Simulation summary

PBEsol+SOC predicts that VBr3 (C2/m) (spins ferromagnetic) has a net moment of 0.5 μB per atom.
vdW-DF2 gives OsF6 (R-3, No. 148) a net moment of 0.3 μB per atom.
HSE06 gives Co3Ni4Pd (P2/m, No. 10) a net moment of 1.2 μB per atom.
HSE06 gives CoSnBr6 (R-3, No. 148) a net moment of 0.4 μB per atom.
LDA predicts that Ti2SiCrC4 (P3m1, No. 156) has a net moment of 0.2 μB per atom.
r2SCAN gives La4Ni3PtO10 (P-1, No. 2) ((001) in-plane biaxial strain of -3%) a net moment of 0.2 μB per atom.
PBEsol+SOC gives Y4FeZn3 (P4/mmm, No. 123) a net moment of 0.1 μB per atom.
HSE06 predicts that CrPt2Cd (P4/mmm, No. 123) (+1.2% strain applied along the [110] axis) has a net moment of 0.0 μB per atom.
BEEF-vdW gives double perovskite La2NiPtO6 (spin-polarized, FM) a net moment of 0.2 μB per atom.
BEEF-vdW predicts that Ni3Zn (I4/mmm, No. 139) has a net moment of 0.2 μB per atom.
HSE06 predicts that ZnNi5 (Cmmm, No. 65) has a net moment of 0.6 μB per atom.
Measurements on Fe (fcc, Fm-3m) find a saturation moment per atom of 2.5 μB (film, metastable fcc, epitaxial, high-spin, lattice constant 3.65 A). MS-B86bl predicts that fcc Fe (Fm-3m, No. 225) (-0.5% strain applied along the [110] axis) has a net moment of 2.7 μB per atom.
MS-B86bl predicts that La2Ni3MnSi4 (P-4m2) has a net moment of 0.3 μB per atom.
LDA predicts that Y2MnS4 (Fd-3m, No. 227) has a net moment of 0.7 μB per atom.
r2SCAN gives Ti2Ag2CoCuAl2 (P-4m2, No. 115) a net moment of 0.1 μB per atom.
PBEsol predicts that GdAgOSe (P4/nmm, No. 129) ((001) in-plane biaxial strain of +3%) has a net moment of 1.8 μB per atom.
In the lab, Fe3Al (Fm-3m) shows a saturation moment per atom of 1.3 μB. LDA predicts that D03-ordered Fe3Al has a net moment of 0.8 μB per atom.
r2SCAN0 predicts that Cs2MnF4 (I4/mmm) has a net moment of 0.7 μB per atom.
HSE06+D3(BJ) predicts that FeTeCl7 (P1, No. 1) (pressure: 4 GPa) has a net moment of 0.6 μB per atom.
HSEsol predicts that Cs2CrClBr5 (I4mm, No. 107) (AFM stacking of FM (101) layers) has a net moment of 0.0 μB per atom.
In experiments on Ca2FeMoO6 (P21/c), the net moment is 0.36 μB/atom (give or take 0.1, with Fe on 4% of the Mo sites, at 5 K, by SQUID magnetometry, on a polycrystal). HSE06 gives Ca2FeMoO6 (Fm-3m, No. 225) a net moment of 0.0 μB per atom.
When NpB2 (P6/mmm) is measured, the saturation moment per atom is 0.1 μB (AlB2 type, approximate, magnetization). PBEsol+SOC predicts that NpB2 (P6/mmm, No. 191) has a net moment of 0.0 μB per atom.
AM05 gives CrNi2Te4 (C2/m, No. 12) a net moment of 0.3 μB per atom.
HSE06 gives Mn4Pd5 (I4/mmm, No. 139) (remark: not the ground state) a net moment of 2.1 μB per atom.